crystal & symmetry & system & lab value & method & remark & result \\
\hline
Sc2GaAlS6 & Cm & - & - & optB88-vdW & - & hole mass (harmonic mean over directions) 1.629 m_e \\
WSSe & P-3m1 & +2.4% biaxial strain in the (0001) plane, other dimensions held & WSSe (P3m1): optical gap 1.9 eV (film, 1 layer, 0 K, photoluminescence) & HSE06@PBE & - & calculated band gap 1.18 eV \\
GeSi7 & Amm2 & at 4.5 GPa & - & GFN1-xTB (tight binding) & without LO-TO splitting & highest zone-center phonon 481 cm-1 \\
Y4AsO4Cl & P2/m & +1% uniaxial strain along [010] & - & MACE-MPA-0+D3(BJ) (machine-learned potential) & - & energy relative to the unstrained cell 0.602 meV/atom; uniaxial stress, positive in tension 1.123 GPa \\